First-principles data

Calculations on CuSe₂O₅ (P2₁/c) with DFT-r2SCAN yield an average volume per atom of 14.0 Å3/atom. In experiments on CuSe2O5 (C2/c), the volume is 13.97 Å³/atom (292 K, diffraction).
With r²SCAN+U+rVV10, we obtain for Cs₂KFeCl₆ (Fm-3m) a formation enthalpy of -1.86 eV atom⁻¹.
Calculations on Fe₆Ni₅Pd (Cmmm) with DFT-r2SCAN yield a net spin moment of 1.75 μB per atom.
Calculations on HfIrPt (Cmcm) with DFT-r2SCAN yield a DOS at EF with SOC of 0.58 per eV per atom and a cohesion energy calculated with SO coupling of 6.81 eV atom⁻¹.
Calculations on LiCu₃MnS₄ (P-43m) with DFT-r2SCAN yield a magnetic moment on the copper atom of -0.13 μ_B, a magnetic moment on the manganese atom of 3.31 μ_B and a magnetic moment on the sulfur atom of -0.06 μ_B.
Calculations on Ti₃Cu₂Au₂ (I4/mmm) with DFT-r2SCAN yield a DOS at the Fermi level of 0.36 per eV per atom.
With DFT-r2SCAN, we obtain for CaLaCu4 (Immm) a C11 of 104 GPa, a C12 of 73.3 GPa, a C13 of 47.7 GPa, a C22 of 106 GPa, a C23 of 44.7 GPa and a C33 of 72.1 GPa.
With DFT-r2SCAN, we obtain for Sr₃Mg₄ (I4/mmm) a formation enthalpy of -0.01 eV atom⁻¹.
Calculations on Sr₂CuZn₆Al (R-3m) with DFT-r2SCAN yield an ε2 at 3 eV excluding the intraband (Drude) term of 10 and an ε2 at 5 eV excluding the intraband (Drude) term of 3.7.
Calculations on Rb₂NaYbBr₆ (Fm-3m) with r²SCAN+rVV10 yield an average volume per atom of 33.9 Å3/atom.
Calculations on W₂RhPt (Cmmm) with DFT-r2SCAN yield a CIELAB lightness of 82, an a* value of 1, a CIELAB b* of 0.00 and a C* (CIELAB color) of 1.
With DFT-r2SCAN, we obtain for Pt₃Ag₂ (P-3m1) an average Bader volume per Pt atom of 16.8 Å^3 and an average Bader volume per Ag atom of 14.6 Å^3.
Calculations on MgTi3Pd12 (P4/mmm) with DFT-r2SCAN yield a CIELAB lightness of 84, an a* value of 5, a CIELAB b* of 3 and a C* (CIELAB color) of 6.
With r²SCAN + spin-orbit coupling, we obtain for Th3P4-type Th₃As₄ a hole-band spin splitting of 0.00 meV and a magnitude of the conduction-band spin splitting of 4 meV.
Calculations on Sr5IrSnN2 (P4/mmm) with r²SCAN+rVV10 yield an orbital-resolved DOS at EF for Sr 4d (eV⁻¹ per Sr atom) of 0.17, an orbital-resolved DOS at EF for Ir 5d (eV⁻¹ per Ir atom) of 0.066, an orbital-resolved DOS at EF for Sn 5s (eV⁻¹ per Sn atom) of 0.008, an orbital-resolved DOS at EF for Sn 5p (eV⁻¹ per Sn atom) of 0.095 and an orbital-resolved DOS at EF for N 2p (eV⁻¹ per N atom) of 0.027.
With DFT-r2SCAN, we obtain for Sr5Ca4 (I4/mmm) a closest Ca–Ca contact distance of 3.92 Å and a closest Sr–Sr contact distance of 4.09 Å.